First-principles data

Crystal & Symmetry & System & Functional & Remark & Result & experimental value \\
\hline
rhombohedral LaScAl$_2$O$_6$ & R32 & - & r2SCAN & - & formation energy per atom -3.49 eV per atom & - \\
TaReS2Te2 & P-6m2 & - & r2SCAN+D3(BJ) & - & formation energy per atom -0.56 eV per atom & - \\
orthorhombic ZrTiSi$_2$ & Pmc2$_1$ & - & PBEsol & - & formation energy per atom -0.90 eV per atom & - \\
tetragonal NaSb & P4/mmm & - & PBEsol & - & atomic volume 25.2 Å³ per atom & NaSb (P21/c): volume = 29.80 Å³/atom (diffraction) \\
tetragonal Zr$_2$CN & P4/mmm & - & PBE & - & D(E) averaged from about 0.2 eV below to about 0.2 eV above E$_F$ 0.256 states/eV per atom; average electron speed at the Fermi level 7.936 10⁵ m/s & - \\
MoO$_3$ & - & two-dimensional crystal, under an in-plane biaxial strain of -0.75% & PBEsol & doubtful & largest Mo–ligand distance in the first coordination shell 2.087 Å & - \\
wurtzite AlSb & P63mc & -1.5% biaxial strain in the (0001) plane & PBEsol & - & softest optical mode frequency at q = 0 (negative if unstable) 42.89 cm^-1 & - \\
rhombohedral In$_2$GaAlO$_6$ & R3 & biaxially strained by +1% in the (11$\bar{2}$0) plane & SevenNet-l3i5 (machine-learned potential) & - & strain energy E$_s$ 2.011 meV atom⁻¹; average in-plane normal stress (+ tensile, − compressive) 2.833 GPa & - \\